Simulation summary

Crystal	Symmetry	System	experiment	Functional	Remark	Result
Nb$_{2}$NiBi	P2$_{1}$/m	under biaxial strain of +1% in the (010) plane	-	DFT (PBEsol)	-	volume per atom 18.0 Å3/atom
W2N	P-31m	-	-	DFT (PBEsol)	-	bulk modulus B$_{0}$ 359 GPa
Mg5SeTe4	I-4	-	-	DFT (PBEsol)	-	elastic constant C$_{13}$ 33.71 GPa; elastic constant C$_{33}$ 47.94 GPa; elastic constant C$_{44}$ 17.47 GPa; Voigt-Reuss-Hill Poisson ratio ν$_{VRH}$ 0.356; longitudinal acoustic velocity (polycrystalline average) 3.843 km s⁻¹; polycrystalline transverse sound velocity 1.815 km s⁻¹
PbPd6Bi	P4/mmm	-	-	rev-vdW-DF2	-	ΔH$_{f}$ -0.13 eV atom⁻¹
NiTi2Te4	C2/m	-	-	PET-OMat-S (machine-learned potential)	-	bulk modulus B$_{0}$ 63 GPa
HfMoSn2Se8	C2/m	-2.25% biaxial strain in the (010) plane, other dimensions held	-	r²SCAN+rVV10	-	total magnetic moment per atom 0.16 Bohr magnetons per atom
WMo$_{2}$Ru$_{2}$	I4mm	-	-	DFT (PBEsol)	-	mean density of states in a window of roughly ±0.2 eV centred on E$_{F}$ 1.003 states/eV per atom
ordered MgSe$_{0.125}$Te$_{0.875}$	Pmm2	-	-	DFT (PBEsol)	-	ΔH$_{f}$ -0.86 eV atom⁻¹
ordered CaAu$_{5}$Al$_{0.5}$Ga$_{0.5}$	P$\bar{4}$m2	-	-	MVS	-	mean density of states in a window of roughly ±0.4 eV centred on E$_{F}$ 0.333 states/eV per atom
Fe$_{5}$Ni$_{3}$	I4/mmm	-	-	PBEsol+SOC	-	mean density of states in a window of roughly ±0.2 eV centred on E$_{F}$ 1.325 states/eV per atom; maximum site-projected spin moment 2.712 μB; maximum absolute local orbital moment 0.056 μB
Hf$_{3}$V$_{2}$Se$_{9}$Te	P3m1	-	-	HSE06 hybrid DFT	-	mean density of states in a window of roughly ±0.4 eV centred on E$_{F}$ 0.133 states/eV per atom; spin polarization near the Fermi level 43.75 %; maximum site-projected spin moment 1.809 μB
N-niobia	-	-	Nb2O5 (phase not stated): band gap = 3.49 eV	HSE06 hybrid DFT	-	theoretical E$_{gap}$ 3.19 eV
Ba$_{2}$Nb$_{3}$O$_{8}$	C2/m	-	-	DFT (PBEsol)	-	mean density of states in a window of roughly ±0.4 eV centred on E$_{F}$ 0.380 states/eV per atom
ordered Ga$_{0.25}$In$_{0.25}$Al$_{0.5}$N	C2/m	+1.5% uniaxial deformation along [001]	-	HSE06 hybrid DFT	-	a 9.959 angstrom; b 2.978 angstrom; c 5.300 angstrom; theoretical density 6.311 g/cm3; average nearest-neighbor distance ⟨d$_{NN}$⟩ 2.055 angstrom; distance from aluminum to the closest atom in its first coordination shell 2.003 angstrom
NaLiZnS$_{2}$	P3m1	-	NaLiZnS2 (alloy, P-3m1): band gap = 3.41 eV (UV-Vis transmission)	HSE06 hybrid DFT	-	theoretical E$_{gap}$ 3.05 eV
TaV$_{2}$	Fd$\bar{3}$m	same cell size and shape as TaMo$_{2}$	-	HLE17	-	mean density of states in a window of roughly ±0.2 eV centred on E$_{F}$ 1.665 states/eV per atom
Zn3Al3Si2TaO14	P321	-	-	PBE0	-	theoretical E$_{gap}$ 5.82 eV
V$_{2}$ZrTaW$_{4}$Si$_{4}$	Amm2	-	-	DFT (PBEsol)	-	volume per atom 14.7 Å3/atom
MoOs$_{3}$	Pmmn	-	-	DFT (PBEsol)	without LO-TO splitting	highest optical phonon frequency at Γ 232 cm⁻¹
zinc-blende CdS	F-43m	+0.75% shear strain between [110] and [001]	unstrained CdS (phase not stated): electron mass = 0.2 m_e (isotropic)	DFT (PBEsol)	-	average electron effective mass 0.11 m_0
CoIn$_{8}$	P$\bar{6}$2m	under biaxial strain of -0.75% in the (0001) plane	-	PET-OMat-S (machine-learned potential)	-	volume per atom 24.4 Å3/atom
Co$_{3}$PtCu$_{2}$	Amm2	same cell size and shape as Co$_{3}$NiCu$_{2}$	-	HSE06 hybrid DFT	-	mean density of states in a window of roughly ±0.2 eV centred on E$_{F}$ 0.325 states/eV per atom; spin polarization near the Fermi level -47.58 %; maximum site-projected spin moment 2.163 μB
Mg2Y3In	P-3m1	-	-	MS2	doubtful: it includes the strain energy of another functional's geometry	ΔH$_{f}$ -0.32 eV atom⁻¹
SnCdSSe	P2/m	under biaxial strain of -1.6% in the (001) plane	-	DFT (PBEsol)	doubtful	extinction coefficient k at 589 nm 1.835
TiCo$_{8}$	I4/mmm	-1.6% uniaxial deformation along [001]	-	DFT (PBEsol)	-	mean density of states in a window of roughly ±0.2 eV centred on E$_{F}$ 1.137 states/eV per atom; spin polarization near the Fermi level -60.55 %; maximum site-projected spin moment 1.378 μB; E(ε) − E(0) 1.539 meV/atom; stress along the uniaxial loading direction (positive for tension) -2.645 GPa
PdNi6Cu2In3	P3m1	-	-	DFT (PBEsol)	-	a 4.173 angstrom; c 10.49 angstrom; theoretical density 9.762 g/cm3; average nearest-neighbor distance ⟨d$_{NN}$⟩ 2.509 angstrom
CuAuNiSn$_{2}$	P3m1	-	-	PET-OMat-S (machine-learned potential)	-	elastic constant C$_{44}$ 30.54 GPa; Voigt-Reuss-Hill Poisson ratio ν$_{VRH}$ 0.353; longitudinal acoustic velocity (polycrystalline average) 3.775 km s⁻¹; polycrystalline transverse sound velocity 1.801 km s⁻¹; θ$_{D}$^el 229.5 K
SnSi$_{8}$C	R3m	-	-	r2SCAN meta-GGA	doubtful	mean density of states in a window of roughly ±0.2 eV centred on E$_{F}$ 0.090 states/eV per atom
RbNaCu4Cl4I2	Pm	-	-	HSE06 hybrid DFT	-	ΔH$_{f}$ -1.00 eV atom⁻¹
Zr$_{4}$TaC$_{5}$	I4/m	-	-	r2SCAN meta-GGA	-	theoretical density 7.982 g/cm3; average nearest-neighbor distance ⟨d$_{NN}$⟩ 2.295 angstrom; a 7.359 angstrom; c 4.655 angstrom; average distance from the Zr site to its 6 nearest neighbors 2.338 angstrom
CrMoO$_{6}$	P4/mmm	at p = 2.5 GPa	-	r2SCAN meta-GGA	-	volumetric change -1.101 %
SnTiSe$_{4}$	P$\bar{4}$2c	-	-	HSE06 hybrid DFT	doubtful	theoretical smallest valence-to-conduction band gap at the same k-point 1.078 eV